Computed values

formula & symmetry & method & remark & formation energy [eV/atom] & experimental value \\
\hline
rhombohedral lanthanum oxyfluoride & - & GGA-PBEsol & - & -3.9 & formation enthalpy -1211 kJ/mol, or -4.184 eV/atom (powder, 298 K, oxide melt drop solution calorimetry) \\
monoclinic ordered Ge$_{1.5}$Sn$_{0.5}$SiN$_4$ & No. 6 & PBEsol+D3 & - & -0.5 & - \\
trigonal ZrV$_2$O$_6$H$_2$ & No. 164 & PBE+D3(BJ) & - & -2.0 & - \\
BaAg2Ga & R-3m & GGA-PBEsol & - & -0.2 & - \\
Ta3Mo2C5 & Immm & revPBE & - & -0.4 & - \\
TlIn2P3 & P3m1 & GGA-PBEsol & - & -0.1 & - \\
trigonal tin dioxide & No. 152 & DFT-LDA & doubtful: it includes the strain energy of another functional's geometry & -1.6 & SnO2 (cassiterite, P42/mnm): formation enthalpy -580.74 kJ/mol, or -2.0063 eV/atom (298 K) \\
monoclinic YSc$_3$In$_2$P$_3$N$_3$ & No. 12 & DFT-LDA & doubtful: it includes the strain energy of another functional's geometry & -1.0 & - \\
triclinic TiGeSi$_2$N$_4$O$_2$ & No. 1 & r2SCAN+rVV10 & doubtful: it includes the strain energy of another functional's geometry & -1.6 & - \\
monoclinic ordered Cd$_{0.6}$Zn$_{0.3}$Hg$_{0.1}$Se$_{0.2}$Te$_{0.8}$ & No. 5 & SevenNet-0 (machine-learned potential) & - & -0.5 & - \\
ZrTiSe4 & P2/m & PBE+D3(BJ) & - & -1.2 & - \\
cubic cesium lead bromide & - & GGA-PBE & - & -1.4 & - \\
In6Te2SeS3 & Cm & PET-MAD-S 1.6+D3(BJ) (machine-learned potential) & - & -0.6 & - \\
orthorhombic ordered Si$_{0.5}$Sn$_{0.5}$ & No. 51 & PBE+D3(BJ)+SOC & doubtful: it includes the strain energy of another functional's geometry & 0.2 & - \\
orthorhombic ordered K$_{0.5}$Na$_{0.5}$LiTe & No. 51 & GGA-PBE & doubtful: it includes the strain energy of another functional's geometry & -1.0 & - \\
monoclinic Al$_3$InBP$_5$ & No. 8 & rSCAN & doubtful: it includes the strain energy of another functional's geometry & -0.5 & - \\
Ru2ZnGe & P4/mmm & GGA-PBEsol & - & -0.1 & - \\
D0a TaNi$_3$ & - & vdW-DF-cx & doubtful: it includes the strain energy of another functional's geometry & -0.4 & - \\
orthorhombic ScNbSi$_2$ & No. 31 & PET-OMat-S (machine-learned potential) & - & -0.7 & - \\
monoclinic Sr$_2$Pb$_2$BiAs$_2$Cl$_3$ & No. 8 & GGA-PBE & - & -1.1 & - \\
rhombohedral NiO$_8$ICl & No. 146 & DFT-LDA & doubtful: it includes the strain energy of another functional's geometry & -0.1 & - \\
cubic ordered Hf$_{0.5}$Zr$_{0.5}$Mo$_2$ & No. 216 & RPBE & doubtful: it includes the strain energy of another functional's geometry & -0.2 & - \\
cubic Ag2O & Pn-3m & r²SCAN & doubtful: it includes the strain energy of another functional's geometry & -0.1 & formation enthalpy -30.6 kJ/mol, or -0.106 eV/atom (298 K) \\
trigonal MoSSe & No. 164 & vdW-DF-cx & doubtful: it includes the strain energy of another functional's geometry & -0.9 & - \\